Computed values

According to DFT-r2SCAN, neutral La on the Sc site (La$_{Sc}$) (site 1 of 2) in trigonal LaLuSc$_2$Se$_6$ (P3m1, No. 156) (periodic cell with 30 atoms) has a computed largest energy gap near the Fermi level of 1.181 eV and a computed energy separation between the highest filled and lowest empty states of 1.181 eV. At the DFT (LDA) level, a slab model of the (001) surface of Sr$_5$Sn$_2$ (thickness ~8 Å, In replacing the outermost Sn atoms) shows an electron work function of 2.15 eV. At the SOGGA level, the (0 0 1) face of monoclinic Zr$_2$CoGe (P2$_1$/m, No. 11) (20.6 Å thick film) (remark: doubtful: it includes the strain energy of another functional's geometry) shows an E$_{surf}$ of 1.97 J/m^2. According to DFT-HSE06, an Au-for-Mo substitution (Au$_{Mo}$) in hexagonal Zn$_2$Mo$_3$O$_8$ (P6$_3$mc, No. 186) (substituted fraction x = 1/6) (remark: doubtful: this method may have relaxed the cell to another structure than the given one) has a computed largest energy gap near the Fermi level of 0.385 eV and a computed energy separation between the highest filled and lowest empty states of 0.000 eV. Experiment gives undoped Zn2Mo3O8 (P63mc) a band gap of 1.9 eV. According to DFT-PBEsol, the (0 0 1) face of scheelite-type EuVO$_4$ (11.3 Å thick film) has an electron work function of 6.80 eV. According to HSE06+D3(BJ), ZrPtSe2Te2 (P3m1) has a density of states within about 0.4 eV of the Fermi energy of 0.147 states/eV per atom. At the DFT-HSE06 level, an As-for-Pd substitution (As$_{Pd}$) in MnP-type PdSi (Pnma, No. 62) (substituted fraction x = 1/16) shows a density of states within about 0.4 eV of the Fermi energy of 0.255 states/eV per atom. According to DFT-r2SCAN, orthorhombic YSc$_3$In$_2$N$_6$ (Amm2, No. 38) has a unit-cell edge length a of 4.646 Å, a b lattice parameter of 4.647 Å and a c-axis length of 13.87 Å. At the MACE-MPA-0 (machine-learned potential) level, neutral Nb on the Mo site (Nb$_{Mo}$) in trigonal NbWMoS$_6$ (P3m1, No. 156) (36-atom supercell, elemental reference states) (remark: doubtful: it includes the strain energy of another functional's geometry) shows a formation energy E$_f$ of -0.35 eV. According to PET-OMat-S (machine-learned potential), a neutral Ni vacancy defect (Vac$_{Ni}$) (site 1 of 5) in tetragonal MoNi$_{14}$Ge (P4/mmm, No. 123) (32-atom supercell, elemental reference states) has a formation energy E$_f$ of 1.36 eV. At the DFT-HSE06 level, arsenopyrite-type RhP$_2$ (P2$_1$/c, No. 14) shows an optical transition energy (median) of 4.379 eV. According to DFT-PBEsol, In4GaTe3Se2 (R3m) has a polycrystalline shear modulus in the Voigt-Reuss-Hill approximation of 18.43 GPa, a Hill Young's modulus E$_H$ of 49.28 GPa, a c$_{11}$ of 76.43 GPa, a c$_{12}$ of 36.65 GPa, a c$_{13}$ of 40.30 GPa and a c$_{33}$ of 67.15 GPa. At the DFT-PBEsol level, the (111) surface of Co (Fm-3m) (18.0 Å film) shows a magnetic moment of 1.61 Bohr magnetons per atom. At the SevenNet-l3i5 (machine-learned potential) level, Mo substituting for W in TaWS2Se2 (P3m1) (1 in 4) (remark: doubtful: it includes the strain energy of another functional's geometry) shows an energy of substitution of -0.23 eV. According to PET-OMAD-S (machine-learned potential), a Pb-for-Al substitution (Pb$_{Al}$) (site 2 of 3) in rhombohedral Al$_3$B$_2$P$_5$ (R3m, No. 160) (substituted fraction x = 1/9) has an energy of substitution of 2.60 eV. According to r²SCAN+rVV10, a neutral Al vacancy (site 1 of 3) in In2GaAl3P6 (Pm) (24-atom cell, from the pure elements) has a formation energy E$_f$ of 5.16 eV. According to HSE06+D3, orthorhombic NaCN$_4$H$_3$O (Pmma, No. 51) has an average electron effective mass of 2.02 mₑ. At the r²SCAN+D3(BJ) level, the (100) surface of In3Al2PAs4 (Imm2) (4.1 Å film) shows a CBM depth below vacuum of 3.54 eV. At the HSEsol level, the (1 1 0) face of orthorhombic ordered InAs$_{0.5}$Sb$_{0.5}$ (Pmc2$_1$, No. 26) (7.7 Å thick film) shows a computed band gap of 1.30 eV. Measurements on InAs0.5Sb0.5 (alloy, zinc blende, F-43m) find a band gap of 0.11 eV (film, 5 K, magneto-infrared transmission). According to MACE-MPA-0 (machine-learned potential), a Pt-for-Pd substitution (Pt$_{Pd}$) in tetragonal WPdNi$_6$ (P4/mmm, No. 123) (substituted fraction x = 1/4) has an energy of substitution of -0.28 eV. According to WC, rhombohedral Mg$_2$Zn$_3$S$_4$Te (R3m, No. 160) (remark: doubtful: it includes the strain energy of another functional's geometry) has a ΔH$_f$ of -0.83 eV/atom. At the TASK level, monoclinic Al$_4$S$_4$TeSe (Cm, No. 8) shows a harmonic mean of the directional hole effective masses of 0.410 mₑ. According to r²SCAN+rVV10, Bi substituting for Mg in Mg2Pb3S5 (C2/m) (1 in 6) has an energy of substitution of 3.02 eV. According to DFT-HSE06, the (1 1 0) face of cubic AgAuSn (F-43m, No. 216) (11.3 Å thick film) has an electron work function of 4.39 eV. At the DFT-PBEsol level, a neutral Sb vacancy defect (Vac$_{Sb}$) in monoclinic Ga$_4$PAs$_2$Sb (Pm, No. 6) (periodic cell with 32 atoms) (remark: doubtful) shows a net spin magnetization integrated over the cell of 0.333 μB and a largest atomic spin magnetic moment of 0.047 μB. According to DFT-r2SCAN, a Sn-for-Ta substitution (Sn$_{Ta}$) (site 2 of 2) in triclinic Ta$_3$Ti$_2$VC$_6$ (P-1, No. 2) (substituted fraction x = 1/6) has an energy of substitution of 6.34 eV. At the PET-OMat-S (machine-learned potential) level, rhombohedral Sc$_4$IrCu$_2$In (R-3m, No. 166) shows a min. optical phonon freq. at Γ (imag. as negative) of 60.72 cm^-1. According to DFT-r2SCAN, a Cu-for-Pt substitution (Cu$_{Pt}$) in B20 PtAl (substituted fraction x = 1/16) has an energy of substitution of 1.41 eV. At the PET-MAD-S 1.6 (machine-learned potential) level, orthorhombic CsPbI$_2$Cl (Pmn2$_1$, No. 31) shows a transverse sound velocity v$_t$ of the polycrystalline aggregate of 1.196 km s⁻¹ and a Θ$_D$ (elastic) of 114.3 K. At the BEEF-vdW level, hexagonal BaPdAg (P-6m2, No. 187) shows a density of states within about 0.4 eV of the Fermi energy of 0.372 states/eV per atom. According to DFT-HSE06, the neutral S self-interstitial (S$_{i}$) in rhombohedral KIrS$_2$ (R-3m, No. 166) (periodic cell with 28 atoms) has a computed largest energy gap near the Fermi level of 2.424 eV and a computed energy separation between the highest filled and lowest empty states of 2.424 eV. According to DFT-r2SCAN, a neutral Mg vacancy defect (Vac$_{Mg}$) in tetragonal MgIr$_2$O$_6$ (P4$_2$/mnm, No. 136) (periodic cell with 36 atoms) has a density of states within about 0.4 eV of the Fermi energy of 0.491 states/eV per atom.